Simulation summary

InSc2N3 (P-3m1, trigonal) by PW91 -> hole effective mass (harmonic mean over directions) 0.408 m₀
Ag2PtCeMg4 (R-3m, rhombohedral), -0.5% strain applied along the [11-20] axis by PBEsol -> spin polarisation in the vicinity of the Fermi level 63.25 %, largest single-site spin moment (m_max) 0.782 Bohr magnetons, strain energy 0.108 meV atom⁻¹, σ_uniaxial (tensile > 0) -0.282 GPa
ordered AlP0.2As0.8 (R3m, rhombohedral) by PBEsol -> V/N 22.4 Å³ per atom
divanadium nitride (R-3m, rhombohedral) by PBE -> density of states within about 0.2 eV of the Fermi energy 0.811 states/eV per atom, average vF 2.998 10⁵ m/s
Ti2Ni (Fm-3m, cubic) by WC -> density of states within about 0.2 eV of the Fermi energy 1.738 states/eV per atom
SnSc2SiO7 (Cm, monoclinic) by MACE-MPA-0+D3(BJ) (machine-learned potential) (remark: without LO-TO splitting) -> highest Γ-point phonon frequency 1003 1/cm
ordered Sn0.5Ge0.5O2 (Pnc2, orthorhombic) by rev-vdW-DF2 -> conduction-band effective mass 0.18 m₀
L10 CoPt (P4/mmm) by r²SCAN -> density of states within about 0.2 eV of the Fermi energy 0.740 states/eV per atom, average vF 4.619 10⁵ m/s, spin polarisation in the vicinity of the Fermi level -59.67 %, largest single-site spin moment (m_max) 2.152 Bohr magnetons [lab value: ordered moment 1.7 μB (for Co, on a powder)]
Fe6LiGe4 (R-3m, rhombohedral) by PBE -> largest single-site spin moment (m_max) 2.020 Bohr magnetons
Hf3ZrO8 (P1), +3% shear strain between [010] and [001] by HSE06@PBE -> theoretical direct gap Eg,dir 5.890 eV
In2Cd3 (P-3m1, trigonal) by PET-OMAD-S (machine-learned potential) (remark: without LO-TO splitting) -> highest Γ-point phonon frequency 128 1/cm
Pd2CaGe2 (I4/mmm, tetragonal) by AM05 -> theoretical energy gap 0.00 eV [lab value: band gap 0 eV (a metal, no gap)]